Simulation summary

crystal & space group & system & functional & volume per atom [Å³ per atom] & observed \\
\hline
lithium zinc thiophosphate (LiZnPS4) & No. 82 & ε_biax = -4.5% in the (001) plane & DFT (PBEsol) & 20 & unstrained LiZnPS4 (I-4): volume 20.96 Å³/atom (diffraction) \\